DFT results

Compound & Symmetry & Theory & Result & measured \\
\hline
Ra3Ac2O6 & #164 & r2SCAN meta-GGA & formation energy -3.01 eV per atom & - \\
Y4Pt3Ge4 & C2/m & r2SCAN meta-GGA & density 9.39 g/cm³; cohesive energy 5.56 eV/atom; states at Fermi level 0.411 per eV per atom & - \\
RbK3S2 & P4mm & r2SCAN meta-GGA & magnetic moment 0.00 μB per atom & - \\
YBO3 & Cm & r2SCAN meta-GGA & density 4.56 g/cm³; cohesive energy 7.06 eV/atom & - \\
TaNbOs & #65 & r2SCAN meta-GGA & magnetic moment 0.00 μB per atom & - \\
tetragonal MnV2O4 & #141 & r2SCAN+U+rVV10 & largest atomic moment 4.00 μB; magnetisation 0.15 T; lead of parallel spins over the best other order -29 meV per magnetic atom & MnV2O4 (Fd-3m): ordered moment = 4.2 μB (for Mn, roughly, at 5 K, by neutron diffraction, on a powder); MnV2O4 (spinel, Fd-3m): saturation moment per atom = 0.293 μB (4 K) \\
MnSnO4 & #13 & r2SCAN+U & theoretical band gap 1.77 eV & - \\
WO3 & P4/nmm & r2SCAN meta-GGA & density 6.89 g/cm³; energy above competing phases 6 meV/atom & WO3 (P21/c): density = 7.16 g/cm³ (crystalline, approximate) \\